Calculated properties

WBiO4 (space group Pnc2) was studied in HSE12s, where its average volume per atom equals 14.7 Å³/atom.

Ac2SeSTe (space group P3m1) was studied in r2SCAN, where its average volume per atom equals 34.9 Å³/atom.

Within PBEsol, Sr2AuN (space group R3m, No. 160) is found to have an average volume per atom of 23.2 Å³/atom. Measurements on Sr2AuN (Cmcm) find a volume of 23.61 Å³/atom (diffraction).

Ca2Cl3F (space group Pmn21, No. 31) was studied in WC, where its average volume per atom equals 20.2 Å³/atom.